Calculated properties

Task: estimate the PET-MAD-S 1.6 (machine-learned potential) result for Ge2SiC in Pmm2 (-2% uniaxial strain along [010]) (remark: doubtful: it relaxed to a cell whose proportions differ from the given one's by over 8%; without LO-TO splitting).
Answer: maximum zone-center phonon frequency (no LO-TO splitting) 641 cm⁻¹

Q: What does SevenNet-l3i5+D3(BJ) (machine-learned potential) give for Mg2SnTiO6 in Pmm2 (remark: without LO-TO splitting)?
A: The maximum zone-center phonon frequency (no LO-TO splitting) is 814 cm⁻¹.

Task: estimate the rigid-ion Morse (force field) result for cuprite (Cu2O) (+3% shear strain between [001] and [110]) (remark: without LO-TO splitting).
Answer: maximum zone-center phonon frequency (no LO-TO splitting) 708 cm⁻¹
When unstrained Cu2O (cuprite, Pn-3m) is measured, the highest zone-centre phonon is 605 cm⁻¹ (single crystal, infrared reflectance with Kramers-Kronig transformation).

Q: What does PET-OMat-S (machine-learned potential) give for RuCoPtSi6 in I4mm (remark: without LO-TO splitting)?
A: The maximum zone-center phonon frequency (no LO-TO splitting) is 360 cm⁻¹.

Task: estimate the DFT-r2SCAN result for cubic perovskite CsCdF3 (remark: without LO-TO splitting).
Answer: maximum zone-center phonon frequency (no LO-TO splitting) 386 cm⁻¹

Task: estimate the DFT-PBEsol result for natroxalate (NaCO2) (remark: without LO-TO splitting).
Answer: maximum zone-center phonon frequency (no LO-TO splitting) 1642 cm⁻¹
In experiments on NaCO2 (P21/c), the highest zone-centre phonon is 1643 cm⁻¹ (Raman microprobe).

Q: What does DFT-PBE give for Sn3GePb2 in Imm2 (remark: without LO-TO splitting)?
A: The maximum zone-center phonon frequency (no LO-TO splitting) is 180 cm⁻¹.

Task: estimate the PET-OMAD-S (machine-learned potential) result for Co2HfSi2 in I4/mmm (remark: without LO-TO splitting).
Answer: maximum zone-center phonon frequency (no LO-TO splitting) 527 cm⁻¹